Calculations on RhSbS in P2_13, #198 with r²SCAN+rVV10 yield a calculated minimum direct band gap of 1.40 eV.

Calculations on rock-salt calcium telluride with HSE06 yield a calculated minimum direct band gap of 3.51 eV.

Calculations on lead magnesium tungstate in Fm-3m, #225 with HSE06 yield a calculated minimum direct band gap of 3.83 eV.

With HSE06+D3, we obtain for ZnThN2 in P3m1 a calculated minimum direct band gap of 3.37 eV, a calculated density of 8.97 g cm⁻³ and an energy relative to the most stable decomposition products of 91 meV/atom.

With r²SCAN+rVV10, we obtain for CsAg3MgTe3 in Pmm2, #25 a calculated minimum direct band gap of 1.16 eV.

With HSE06, we obtain for CeThN3H in P3m1 a calculated minimum direct band gap of 2.39 eV.

Calculations on KTl3UO5 in P2_1/m, #11 with HSE06 yield a calculated minimum direct band gap of 2.97 eV.

Calculations on YAgPo2 in P-42_1m, #113 with HSE06 yield a calculated minimum direct band gap of 0.96 eV.

With HSE06, we obtain for K2NiAs2 in Cmcm, #63 a calculated minimum direct band gap of 1.40 eV.

Calculations on CaLaI5 in P2/m, #10 with HSE06 yield a calculated minimum direct band gap of 2.59 eV.

With HSE06+D3, we obtain for ThZnAsN in R-3m, #166 a calculated minimum direct band gap of 1.53 eV, a calculated density of 8.73 g cm⁻³ and an energy relative to the most stable decomposition products of 12 meV/atom.

With HSE06, we obtain for Nd4O4Se3 in Amm2, #38 (remark: 4f levels left out) a calculated minimum direct band gap of 2.26 eV. As measured, it has an optical gap of 1.9 eV (roughly, at an unstated temperature, by diffuse reflectance).